DFT results

[RPBE] Ir3LaSi2 [#191] (remark: doubtful: it includes the strain energy of another functional's geometry): formation energy = -0.9 eV/atom
[GGA-PBE] ZnHgCdTe3 [#156]: formation energy = -0.4 eV/atom
[PET-OMat-S (machine-learned potential)] Bi2Y2NCl [#156] (remark: doubtful: it includes the strain energy of another functional's geometry): formation energy = -0.8 eV/atom
[SevenNet-l3i5+D3(BJ) (machine-learned potential)] SnC3O8 [C2]: formation energy = -1.0 eV/atom
[GGA-PBE] Sc2InN3 [C2/m], C2/m order with 44% unlike pairs: formation energy = -1.1 eV/atom
[AM05] half-Heusler NiTiSb: formation energy = -0.5 eV/atom
[rev-vdW-DF2] WTaSe2Te2 [#187]: formation energy = -0.4 eV/atom
[optB88-vdW] InSbSTe2 [R3m]: formation energy = -0.3 eV/atom
[PBE+U] V2CaB2O7 [#167]: formation energy = -2.8 eV/atom
[LDA] Al3P2As [#156]: formation energy = -0.6 eV/atom
[GGA-PBEsol] Nb7MoN8 [#10]: formation energy = -1.1 eV/atom
[r2SCAN+D3(BJ)] Zn4MgS5 [#160] (remark: doubtful: it includes the strain energy of another functional's geometry): formation energy = -1.2 eV/atom
[GGA-PBEsol] cubic TiSrO3: formation energy = -3.3 eV/atom; vs experiment: formation enthalpy -1653 kJ/mol (perovskite, galvanic cell measurements)
[GGA-PBEsol] Sc4YN5 [#71] (remark: doubtful: it includes the strain energy of another functional's geometry): formation energy = -2.0 eV/atom
[GGA-PBE] Ta2HfMgO8 [#3]: formation energy = -3.1 eV/atom
[PBE+D4] Ga3N2As [Imm2]: formation energy = -0.3 eV/atom
[MACE-MPA-0+D3(BJ) (machine-learned potential)] As2Te2S [#160]: formation energy = 0.0 eV/atom
[PET-OMat-S (machine-learned potential)] CdPbS2 [#187] (remark: doubtful: it includes the strain energy of another functional's geometry): formation energy = -0.4 eV/atom
[MACE-MPA-0 (machine-learned potential)] PdZrGe2Si2 [#5]: formation energy = -0.2 eV/atom
[GGA-PBEsol] AlZnCuSb2 [#47] (remark: doubtful: it includes the strain energy of another functional's geometry): formation energy = 0.2 eV/atom
[r²SCAN] Ga2CuLiSe4 [#82]: formation energy = -0.8 eV/atom
[SevenNet-l3i5 (machine-learned potential)] Ge2STe [#123]: formation energy = -0.1 eV/atom
[PBE+D3(BJ)] SbAl2P3 [#156] (remark: doubtful: it includes the strain energy of another functional's geometry): formation energy = -0.2 eV/atom
[GGA-PBE] SnZrO4 [#115]: formation energy = -2.4 eV/atom